{"formula": "orthorhombic Au1 Bi1 Rb2", "sg": "Cmcm, No. 63", "xc": "SG4", "volume [Å3/atom]": 38}
{"formula": "monoclinic As3 H4 Sb1 Sr4", "sg": "Cm, No. 8", "xc": "SevenNet-0+D3(BJ) (machine-learned potential)", "remark": "doubtful: it relaxed to a cell whose proportions differ from the given one's by over 8%", "heat of formation [eV/atom]": -0.8}
{"formula": "orthorhombic ordered Si0.5Sn0.5", "sg": "Pmma, No. 51", "case": "+2.4% biaxial strain in the (001) plane", "xc": "r2SCAN", "calculated energy gap [eV]": 0.0}
{"formula": "orthorhombic Ag2 Hg1 S2 Se2 Sn1", "sg": "Fmm2, No. 42", "xc": "HSE06", "calculated energy gap [eV]": 0.7}
{"formula": "half-Heusler titanium cobalt antimonide", "case": "-0.75% biaxial strain in the (001) plane", "xc": "PET-MAD-S 1.6 (machine-learned potential)", "lattice thermal conductivity at 300 K, averaged over x, y and z [W m⁻¹ K⁻¹]": 26.14, "in-plane (⊥ c) lattice thermal conductivity at 300 K [W m⁻¹ K⁻¹]": 26.50, "c-axis phonon thermal conductivity κph at T = 300 K [W m⁻¹ K⁻¹]": 25.42, "directionally averaged lattice thermal conductivity at 300 K without isotope scattering [W m⁻¹ K⁻¹]": 26.89, "observed": "unstrained TiCoSb (F-43m): thermal conductivity = 19 W/(m K) (polycrystal, 295 K), thermal conductivity = 25 W/(m K) (300 K)"}
{"formula": "orthorhombic Ba1 S3 Sr2", "sg": "Immm, No. 71", "xc": "PET-OMAD-S (machine-learned potential)", "volume [Å3/atom]": 30}
{"formula": "tetragonal Ag1 Cd1 Cu1 S4 Si1", "sg": "I-4, No. 82", "xc": "MACE-MPA-0 (machine-learned potential)", "lowest optical phonon frequency at Γ (imaginary shown as negative) [cm^-1]": 41.51}
{"formula": "hexagonal Fe3 Ga1 Si2", "sg": "P6/mmm, No. 191", "xc": "r2SCAN+SOC", "density of states N(E) averaged over approximately EF ± 0.4 eV [states/eV per atom]": 0.356, "maximum local spin moment [μ_B]": 1.998, "maximum absolute site-resolved orbital moment m_orb [μ_B]": 0.044}
{"formula": "cubic ordered SrTe0.25S0.75", "sg": "Pm-3m, No. 221", "xc": "rSCAN", "remark": "doubtful: it includes the strain energy of another functional's geometry", "heat of formation [eV/atom]": -2.3}
{"formula": "monoclinic C1 F2 Lu1 Sc1", "sg": "C2/m, No. 12", "xc": "r2SCAN+D3(BJ)", "calculated density [g/cm^3]": 6.521, "mean NN distance [angstrom]": 2.241, "cell length a [angstrom]": 14.27, "b [angstrom]": 3.359, "unit cell dimension c [angstrom]": 5.801, "lattice parameter β (conventional cell) [degrees]": 98.45}
{"formula": "rhombohedral alite (tricalcium silicate)", "xc": "r2SCAN", "lowest optical phonon frequency at Γ (imaginary shown as negative) [cm^-1]": 68.11}
{"formula": "rhombohedral ordered Sn0.2Ge0.8S0.2Se0.8", "sg": "R3m, No. 160", "xc": "HSE06", "calculated minimum direct band gap [eV]": 0.656, "orientationally averaged effective hole mass (harmonic average) [m₀]": 0.296}